Calculated properties

crystal; space group; theory; result; measured
monoclinic La2Te4O11; C2/c; r2SCAN shifted to the HSE06 gap; "n∞ 2.05; optical dielectric constant 4.19; refractive index n (λ = 589 nm) 2.10; zero-frequency electronic birefringence Δn(0) 0.210; Δn(589 nm) 0.235; Abbe number Vd 27"; -
rhombohedral Na2Pb(OH)6; R-3; r2SCAN+rVV10 shifted to the HSE06 gap; "n∞ 1.69; optical dielectric constant 2.86; refractive index n (λ = 589 nm) 1.73; zero-frequency electronic birefringence Δn(0) 0.048; Δn(589 nm) 0.066; Abbe number Vd 28"; -
C5H12MgN2O9; P-1; r2SCAN+rVV10 shifted to the HSE06 gap; "n∞ 1.65; optical dielectric constant 2.72; refractive index n (λ = 589 nm) 1.69; zero-frequency electronic birefringence Δn(0) 0.345; Δn(589 nm) 0.400; Abbe number Vd 22"; -
monoclinic Y2MoO6; C2/c; r2SCAN shifted to the HSE06 gap; "n∞ 2.12; optical dielectric constant 4.51; refractive index n (λ = 589 nm) 2.18; zero-frequency electronic birefringence Δn(0) 0.097; Δn(589 nm) 0.111; Abbe number Vd 25"; -
antifluorite sodium oxide; -; r2SCAN shifted to the HSE06 gap; "n∞ 1.63; optical dielectric constant 2.67; refractive index n (λ = 589 nm) 1.69; Abbe number Vd 15; absorption threshold for vertical transitions at α = 1 μm⁻¹ 3.50 eV; theoretical absorption onset relative to the band gap 0.01 eV"; -
cubic Ca6Sn2NCl; Fm-3m; r2SCAN+rVV10 shifted to the HSE06 gap; "n∞ 3.81; optical dielectric constant 14.6; refractive index n (λ = 589 nm) 3.79; absorption threshold for vertical transitions at α = 1 μm⁻¹ 0.51 eV; theoretical absorption onset relative to the band gap 0.01 eV; absorption threshold for vertical transitions at α = 10 μm⁻¹ 1.14 eV"; -
monoclinic C21H12OS2; P2/c; r2SCAN+rVV10 shifted to the HSE06 gap; "n∞ 2.14; optical dielectric constant 4.57; refractive index n (λ = 589 nm) 2.15; zero-frequency electronic birefringence Δn(0) 0.962; Δn(589 nm) 0.950; absorption threshold for vertical transitions at α = 1 μm⁻¹ 1.53 eV"; -
tetragonal gallium phosphate; I-4; r2SCAN shifted to the HSE06 gap; "n∞ 1.52; optical dielectric constant 2.32; refractive index n (λ = 589 nm) 1.53; zero-frequency electronic birefringence Δn(0) 0.011; Δn(589 nm) 0.011; Abbe number Vd 74"; "GaPO4 (P3121): electronic permittivity 2.57 (optical); GaPO4 (quartz type, P3121): refractive index 1.603 (at 589 nm)"